DFT results

AgAuCdO₄ (P1̄) by MACE-MPA-0 (machine-learned potential) -> volume 13.2 Å³ per atom
As₂GeSr₂ (P2₁/c) by PBEsol+D3(BJ) -> volume 25.7 Å³ per atom
rocksalt MgSe (Fm3̄m) by MACE-MPA-0 (machine-learned potential) -> volume 20.8 Å³ per atom
AlAu (P6₃/mcm) by r2SCAN+SOC -> volume 18.7 Å³ per atom
Co3Pd2Ni3 (Pmmm) by PET-OMat-S (machine-learned potential) -> volume 12.1 Å³ per atom
Hf₃Se₈Ti (R3̄m) by r2SCAN+D3(BJ) -> volume 24.9 Å³ per atom
MoSe₄V (Pm) by rev-vdW-DF2 -> volume 19.9 Å³ per atom
MgO₄Os (Cmmm) by PBEsol -> volume 10.8 Å³ per atom
CaIr2B2 (Fddd) by PBEsol -> volume 14.5 Å³ per atom [expt.: volume = 14.59 Å³/atom (diffraction)]
IrSbTe (Pca21) by PBEsol -> volume 21.9 Å³ per atom
CaLaAsSe (R3m) by SevenNet-l3i5 (machine-learned potential) -> volume 28.4 Å³ per atom
CFe₂Si₂Y₂ (C2/m) by HSE06 -> volume 15.0 Å³ per atom